Simulation summary

We ran HSE on Zr2GeC [R3m] and found that its volume is 16.4 Å³/atom.

We ran r²SCAN on monoclinic MgZn3Cl8 [C2, #5] and found that its volume is 26.6 Å³/atom.

When cubic LiCoNiGe [F-43m, #216] is calculated with PET-OMat-S (machine-learned potential), the volume is 11.2 Å³/atom.

When orthorhombic CrWSi4 [F222, #22] is calculated with HSEsol, the volume is 12.3 Å³/atom.

When tetragonal MoPt4 [I4/m, #87] is calculated with r²SCAN, the volume is 15.2 Å³/atom.

We ran r2SCAN+D3(BJ)-ATM on monoclinic CsRbAu2Te2Se4 [C2, #5] and found that its volume is 32.9 Å³/atom.

When hexagonal YPt3B2 [P6/mmm, #191] is calculated with r2SCAN-L, the volume is 14.3 Å³/atom.

We ran optB86b-vdW on tetragonal ZrTiCu [P4/mmm, #123] and found that its volume is 17.1 Å³/atom.

When Ti2NbMo5 [C2/m] is calculated with OFR2, the volume is 15.7 Å³/atom.

When rhombohedral CsKBrI [R3m, #160] is calculated with PET-OMAD-S (machine-learned potential), the volume is 44.4 Å³/atom.

When RbK3Ag4Se4 [I4mm] is calculated with r²SCAN, the volume is 26.7 Å³/atom.

We ran PET-MAD-S 1.6 (machine-learned potential) on triclinic Mg2Zn4Se4STe [P1, #1] and found that its volume is 24.3 Å³/atom.

We ran PET-OMAD-S (machine-learned potential) on rhombohedral SnTe [R3m, #160] and found that its volume is 31.0 Å³/atom. Measurements on SnTe (Fm-3m) find a volume of 31.45 Å³/atom (diffraction).

When V2Co [I4/mcm] is calculated with BLYP, the volume is 13.1 Å³/atom.

When monoclinic Fe2As2O7 [C2/m, #12] is calculated with PET-OMat-S (machine-learned potential) (remark: doubtful: it relaxed to a cell whose proportions differ from the given one's by over 8%), the volume is 12.8 Å³/atom.

We ran GGA-PBEsol on CdAlSbS [R3m] and found that its volume is 26.8 Å³/atom.

We ran LDA on RbTlGe2Cl6 [R3] and found that its volume is 25.8 Å³/atom.

When orthorhombic Ti2N2O [Cmc21, #36] is calculated with MACE-MPA-0 (machine-learned potential), the volume is 16.9 Å³/atom.

When cubic Rh2Sb [Fm-3m, #225] is calculated with OFR2, the volume is 17.8 Å³/atom. Experimentally, Rh2Sb (Pnma) has a volume of 15.89 Å³/atom (diffraction).

When hexagonal Sc6RuP2 [P-62m, #189] is calculated with LDA, the volume is 18.0 Å³/atom.

When Ga5N2As3 [R3m] is calculated with optB88-vdW, the volume is 19.2 Å³/atom.

We ran r²SCAN on orthorhombic IrRu3 [Pmmm, #47] and found that its volume is 13.7 Å³/atom.

When 1T-PdSe2 [P-3m1, #164] is calculated with SCAN+rVV10, the volume is 19.9 Å³/atom. Experiment gives PdSe2 (Pbca) a volume of 21.20 Å³/atom (diffraction).

We ran r2SCAN-L on β-WB (uniaxial strain ε = +2.4% along [010]) and found that its volume is 10.5 Å³/atom. Experiment gives unstrained WB (I41/amd) a volume of 10.27 Å³/atom (diffraction).